Simulation summary

We ran r2SCAN+D3(BJ) on C14H14N4O4 (P-1) (under biaxial strain of +4.5% in the (100) plane, other dimensions fixed) (remark: doubtful) and found that its conduction-band effective mass is 5.12 m_0.

When Cu2Bi2SnO4SeS (Cmcm) is calculated with DFT (r2SCAN), the volume is 15 Å3/atom.

We ran DFT (r2SCAN) on In2GeO2 (I4/mmm) and found that its electronic DOS in a window of about ±0.2 eV centered on the Fermi energy is 0.457 states/eV per atom.

Experimentally, unstrained Cd2NF (alloy, Fm-3m) has an optical gap of 2.48 eV (298 K, UV-vis diffuse reflectance). When Cd2NF (Fd-3m) (with the lattice vectors of Ca2NF) is calculated with vdW-DF-cx, the calculated band gap is 0.0 eV.

Experimentally, ScPb2TaO6 (perovskite) has a refractive index of 2.471 (single crystal, at 633 nm, prism critical angle). We ran HSE06+BSE on cubic double perovskite ScPb2TaO6 and found that its refractive index n at 589 nm with electron-hole interaction is 2.661.

We ran PBEsol+DMFT on Hf3Nb4N7 (C2/m) and found that its long-time d-shell moment in the paramagnet (maximum over sites) is 0.096 μB, its maximum equal-time d-shell moment is 1.584 μB and its m*/m_band is 1.075.

When Ca2TeF2 (P-3m1) (-1.5% biaxial strain in the (11-20) plane) is calculated with hybrid DFT (HSE06), the conduction-band effective mass is 0.53 m_0.

We ran PBEsol+D3(BJ) on ordered Cd0.25Hg0.75S (R3m) (+0.8% axial strain in the [1-100] direction) and found that its E(ε) − E(0) is 0.169 meV/atom and its σ (uniaxial, tension positive) is 0.276 GPa.

When PdV7Ge4 (P-3m1) is calculated with DFT-PBEsol, the ρ is 7.776 g/cm3, the mean distance to the closest neighbouring atom is 2.490 Å, the cell parameter a is 4.261 Å, the cell parameter along the c axis is 10.24 Å and the d_avg (V site to first-shell neighbours) is 2.699 Å.

When Cr3Hf2Ta3C8 (P2/m) is calculated with HISS, the electronic DOS in a window of about ±0.4 eV centered on the Fermi energy is 0.140 states/eV per atom, the spin polarization P close to the Fermi level is 29.12 % and the maximum local spin moment is 2.553 μB.

We ran optPBE-vdW on La2SnI2 (R-3m) and found that its calculated min. direct gap is 0.465 eV.

We ran MACE-MPA-0 (machine-learned potential) on Bi6O8Te (R-3) and found that its formation energy from the elements is -1.2 eV atom⁻¹.

When NbPt2Al (Fm-3m) (on the lattice of NbRu2Al) is calculated with DFT (r2SCAN), the mean distance to the closest neighbouring atom is 2.665 Å and the Pt-site bond length averaged over the 8 nearest neighbours is 2.665 Å.

In the lab, unstrained CdSe (wurtzite, P63mc) shows an electron mass of 0.13 m_e (300 K). We ran DFT (r2SCAN) on wurtzite CdSe (P63mc) (+1.2% axial strain in the [1-100] direction) and found that its conduction-band effective mass is 0.10 m_0.

We ran hybrid DFT (HSE06) on orthorhombic CdP2 (under 2 GPa pressure) and found that its longest center-to-vertex distance in the P coordination polyhedron is 2.185 Å and its ΔV/V0 is -2.966 %.

We ran SevenNet-0 (machine-learned potential) on ordered CaCd0.5Zn0.5Se2 (Amm2) and found that its configurational energy (I-42m ordering taken as zero) is 8.121 meV/atom.